Computed values

trirutile Ta2CoO6 was studied in BLYP, where its lattice constant a equals 4.842 Å and its lattice constant c equals 9.238 Å. When it is measured, a = 4.736, c = 9.173 Å (powder X-ray diffraction at room temperature). Within BLYP, SnBa2CsS4Cl (P2_1/c) is found to have a lattice constant a of 10.218 Å, a lattice constant b of 9.230 Å, a lattice constant c of 13.143 Å and a cell angle β of 91.43 degrees. Within MS2, AuCd-type PtMo is found to have a lattice constant a of 4.455 Å, a lattice constant b of 2.714 Å and a lattice constant c of 4.922 Å. Experiment gives it a = 4.475, b = 2.729, c = 4.914 Å (on the paper's own axes). Within vdW-DF-cx, 1T-SnSe2 is found to have a lattice constant a of 3.835 Å and a lattice constant c of 6.051 Å. Measurements on SnSe2 (P-3m1) find a = 3.811 Å (CdI2 type (C6)). RhSi (P2_1/c) was studied in r2SCAN+rVV10, where its lattice constant a equals 4.557 Å, its lattice constant b equals 4.566 Å, its lattice constant c equals 5.557 Å and its cell angle β equals 115.28 degrees. Experimentally, RhSi (P21/c) has a = 4.588, b = 4.568, c = 5.535 Å (on the paper's own axes). Within r2SCAN0, CdSiP2 chalcopyrite is found to have a lattice constant a of 5.675 Å and a lattice constant c of 10.442 Å. Experimentally, it has a = 5.679, c = 10.431 Å (chalcopyrite, 298 K). Mn2SrAs2 (P-3m1) was studied in HSE06 hybrid DFT, where its lattice constant a equals 4.343 Å and its lattice constant c equals 7.320 Å. In experiments on it, a = 4.296, c = 7.3 Å (trigonal CaAl2Si2-type, 300 K, hexagonal setting, powder XRD Rietveld). KSb (P21/c) was studied in AM05, where its lattice constant a equals 7.211 Å, its lattice constant b equals 7.010 Å, its lattice constant c equals 13.427 Å and its cell angle β equals 114.73 degrees. As measured, KSb (P21/c) has a = 7.156, b = 6.917, c = 13.355 Å (diffraction, on the paper's own axes).